tetragonal Sn2HfTiO6 (P4/mmm, #123) by DFT (PBEsol) => theoretical density 7.233 g/cm³, mean nearest-neighbour distance 2.126 Å, length of lattice vector a 4.020 Å, c lattice constant 7.951 Å, average distance from the Sn site to its 12 nearest neighbors 2.833 Å
rhombohedral Hf2CSi (R-3m, #166), (0001) biaxial strain, ε∥ = +2%, ε⊥ = 0 by DFT (PBE) (remark: doubtful) => strain energy per atom 13.35 meV per atom
trigonal Mn2BiCl (P3m1, #156) by revPBE => calculated Eg (direct) 0.345 eV
tetragonal YNi2Si2 (I4/mmm, #139), external pressure of 4 GPa by DFT (PBE) => density of states within about 0.2 eV of the Fermi energy 0.597 states/eV per atom
Au2SiS3 (Cc) by PET-OMat-S (machine-learned potential) => isotropic shear modulus μ (Hill approximation) 12.38 GPa, Young's modulus (Voigt–Reuss–Hill average) 29.43 GPa, Poisson's ratio from the Hill-averaged bulk and shear moduli 0.189, longitudinal wave velocity of the polycrystalline aggregate 2.486 km s⁻¹, polycrystalline shear wave velocity 1.540 km s⁻¹, θD from the mean sound velocity 167.5 K
orthorhombic HfZrN (Cmmm, #65), -1.6% isotropic strain within the (100) plane by MACE-MPA-0 (machine-learned potential) => strain energy per atom 9.482 meV per atom, average in-plane stress (tensile positive) -6.168 GPa
orthorhombic HfCr3N4 (Cmmm, #65) by DFT (PBE) => net spin moment 1.0 μB/atom
orthorhombic SrGa2Se4 (Cccm, #66) by vdW-DF-cx => electron band mass 0.33 m₀
layered LiCoO2, +1.5% [0001] uniaxial strain by DFT (PBEsol) (remark: without LO-TO splitting) => highest optical phonon frequency at Γ 582 cm⁻¹ [expt.: unstrained LiCoO2 (rhombohedral layered, R-3m): highest zone-centre phonon = 595 cm⁻¹ (Raman spectroscopy)]
orthorhombic GeSiCSn (Pmm2, #25) by DFT (PBEsol) => V/N 18 Å³ per atom
trigonal In2AlP2As (P3m1, #156) by MACE-MPA-0 (machine-learned potential) => single-crystal elastic constant C44 23.63 GPa, Poisson's ratio from the Hill-averaged bulk and shear moduli 0.319, hardness (Vickers, empirical estimate) 4.220 GPa, longitudinal wave velocity of the polycrystalline aggregate 4.962 km s⁻¹, polycrystalline shear wave velocity 2.556 km s⁻¹, θD from the mean sound velocity 289.6 K
orthorhombic Hf2TiVN4 (Cmmm, #65), +2% isotropic strain within the (001) plane by MACE-MPA-0 (machine-learned potential) => strain energy per atom 11.63 meV per atom, average in-plane stress (tensile positive) 8.563 GPa
orthorhombic BaSrZr2O6 (Imm2, #44), external pressure of 20 GPa by HSE03 => calculated Eg (direct) 5.122 eV
trigonal GeSi3O8 (P321, #150), P321 ordering, 50% unlike pairs by PBE+D3 (remark: doubtful: it includes the strain energy of another functional's geometry) => heat of formation -2.3 eV per atom
tetragonal CaPbHf2O6 (P4/mmm, #123) by DFT (r2SCAN) (remark: doubtful) => hole effective mass (harmonic mean over directions) 1.833 m₀
CaPd2Ge2 (I4/mmm), +1.5% biaxial strain in the (001) plane by DFT (PBEsol) => calculated band-gap energy 0.0 eV [expt.: unstrained CaPd2Ge2 (I4/mmm): band gap = 0 eV (a metal, no gap)]
hexagonal Ni6As2P (P-6, #174), +1.5% isotropic strain within the (0001) plane by DFT (PBEsol) => strain energy per atom 3.359 meV per atom, average in-plane stress (tensile positive) 2.856 GPa
EuFe6Co6B6 (R-3m) by PBE+U => maximum atom-resolved spin moment 6.670 Bohr magnetons
V2CN (P4/mmm) by DFT (PBE) => theoretical density 5.996 g/cm³, mean nearest-neighbour distance 2.065 Å, length of lattice vector a 2.920 Å, c lattice constant 4.153 Å, average distance from the V site to its 6 nearest neighbors 2.069 Å
Sc2F3Cl3 (P-6m2), on the lattice of Lu2F3Cl3 by DFT (PBEsol) (remark: doubtful) => mean nearest-neighbour distance 2.412 Å, average distance from the Sc site to its 5 nearest neighbors 2.456 Å
hexagonal VNbSe4 (P-6m2, #187), +1.6% isotropic strain within the (0001) plane by PBE+D3(BJ) => calculated band-gap energy 0.0 eV
tetragonal NaLi2CuHfSe4 (P-42m, #111) by DFT (PBE) => theoretical density 4.106 g/cm³, mean nearest-neighbour distance 2.593 Å, length of lattice vector a 6.409 Å, c lattice constant 5.857 Å, average distance from the Hf site to its 4 nearest neighbors 2.505 Å
rhombohedral YInO3 (R32, #155) by r2SCAN+D3(BJ) => single-crystal elastic constant C33 202.7 GPa, single-crystal elastic constant C44 65.04 GPa
V4CN3 (Pm-3m) by TPSS => Poisson's ratio from the Hill-averaged bulk and shear moduli 0.273, longitudinal wave velocity of the polycrystalline aggregate 9.575 km s⁻¹, polycrystalline shear wave velocity 5.349 km s⁻¹, θD from the mean sound velocity 860.2 K